scrutinyite (PbO₂) was studied in HSE06, where its calculated minimum direct energy gap equals 0.28 eV. Within r²SCAN, RbCu₅S₃ in #51 is found to have a magnetic moment of 0.0 μB per atom. Within r²SCAN, CsAuF₆ in #148 is found to have a calculated density of 5.16 g/cm^3, an energy above the lowest-energy combination of other phases of -147 meV atom⁻¹ and a cohesive energy of 2.85 eV atom⁻¹. Within VASP (PBEsol with hybrid band edges), GaAs, doped with 10^19.15 cm⁻³ Zn, grown at 800 °C with anion share 0.5 is found to have a log10 of the p-type carrier density in 1/cm³ of 19.15, a log10 of the number of compensating elementary charges per cm³ of 15.57, a log₁₀(solubility/cm⁻³) of 19.91 and a dopant supersaturation of -0.328 eV. Within r2SCAN+rVV10, TlAg₃Te₂ in #12 is found to have a mean atomic volume of 26 A^3/atom. Within r2SCAN+rVV10, Hg(NO₃)₂ in #68 is found to have an E_form of -0.3 eV atom⁻¹. Within r2SCAN+rVV10, ThAuSi in #187 is found to have an E_form of -0.8 eV atom⁻¹. Within r²SCAN, SiO2: α-quartz with 1 Al and 1 H added, and 2 O and 1 Si removed, in charge state +2, structure 1b3ebe is found to have a total energy change from the initial state of -2.27 eV. Within r2SCAN+rVV10, SrAg2S2 in I41/amd is found to have a calculated density of 5.24 g/cm^3, an energy above the lowest-energy combination of other phases of 15 meV atom⁻¹ and a cohesive energy of 3.93 eV atom⁻¹. HfO2: polar orthorhombic HfO2 with 1 La and 2 O added, and 1 Hf removed, in charge state −1, structure 2377be was studied in our DFT code (PBEsol), where its total energy change from the initial state equals 0.13 eV. Rb₄CdO₃ in #12 was studied in r²SCAN, where its calculated density equals 4.29 g/cm^3, its energy above the lowest-energy combination of other phases equals 94 meV atom⁻¹ and its cohesive energy equals 2.68 eV atom⁻¹. Within VASP (PBEsol with hybrid band edges), Cd-doped CuInSe₂ (10^20.5 cm⁻³) grown at 900 °C with an anion share of 1 and a Cu share of 1 is found to have a log10 of the p-type carrier density in 1/cm³ of 17.71 and a dopant supersaturation of -0.343 eV. LaRe2 in Fd-3m was studied in PBE, where its mean atomic volume equals 20 A^3/atom. RbLuBeF₆ in #11 was studied in r²SCAN, where its calculated density equals 5.32 g/cm^3, its energy above the lowest-energy combination of other phases equals -19 meV atom⁻¹ and its cohesive energy equals 5.43 eV atom⁻¹. Within r²SCAN, Sr4P6N12Se in I-43m is found to have a magnetic moment of 0.0 μB per atom. Within r²SCAN, UNi₂Si₂ in #139 is found to have an E_form of -0.7 eV atom⁻¹. sillimanite (Al₂SiO₅) was studied in r²SCAN, where its E_form equals -3.2 eV atom⁻¹. In experiments on it, the formation enthalpy is -2587.8 kJ/mol (sillimanite, 298 K). Within r2SCAN+rVV10, ThBeP₂ in #122 is found to have a magnetic moment of 0.0 μB per atom. Within an estimate of Eu²⁺'s light (r2SCAN+U ΔSCF and a learned potential's force constants), beta-SrBr₂ is found to have a predicted Stokes shift ΔS for Eu²⁺ of 0.11 eV and an estimated spectral width of the luminescence band of divalent europium at 300 K of 127 meV. Within r²SCAN, the (101̄2) SrCuSb surface in #194 is found to have an E_surf of 0.8 J/m^2. Within r2SCAN+rVV10, Y₂CuO₂Cl₃ in #11 is found to have an E_form of -2.7 eV atom⁻¹. Ca2MgH6 in I4/mmm was studied in PBEsol, where its E_form equals -0.4 eV atom⁻¹. the H–Si₅–H structure stretched by 1.5% at a 2D electron density of 16×10¹² cm⁻² was studied in r²SCAN, where its Stark-induced change in the band gap equals -60 meV. Within r²SCAN, ScRh2Ge in I4/mmm is found to have a mean atomic volume of 15 A^3/atom. NaAg₂TaTe₄ in #121 was studied in r2SCAN+rVV10, where its E_form equals -0.4 eV atom⁻¹. Within r2SCAN+rVV10, SrAlH₄I in #85 is found to have a magnetic moment of 0.0 μB per atom. the Au₃Cu/Pt/Au(111) surface (T = 200 °C) was studied in RPBE adsorption energies and vibrations in a desorption rate by detailed balance, where its temperature of desorption equals 153 K. Within HSE06, CuNbCl6 in Cm is found to have a calculated band gap Eg of 2.3 eV. 3C-SiC was studied in r2SCAN+rVV10, where its mean atomic volume equals 10 A^3/atom. Experimentally, SiC (F-43m) has a volume of 10.35 Å³/atom (diffraction). Within r2SCAN+rVV10, NiSe₂ in #10 is found to have an E_form of -0.3 eV atom⁻¹. In experiments on NiSe2 (Pa-3), the formation enthalpy is -108.9 kJ/mol (298 K, quoted from Gmelin's Handbook of Inorganic Chemistry). BaRh2B2 in Fddd was studied in r²SCAN, where its mean atomic volume equals 16 A^3/atom. Experiment gives BaRh2B2 (I4/mmm) a volume of 17.24 Å³/atom (diffraction). GaSb containing 10^17.4 Mg atoms/cm³, grown at 600 °C and anion richness 0.5 (0 = anion-poor, 1 = anion-rich) was studied in VASP (PBEsol), where its log10 of the p-type carrier density in 1/cm³ equals 19.39, its log10 of the number of compensating elementary charges per cm³ equals 14.08 and its dopant supersaturation equals -0.526 eV.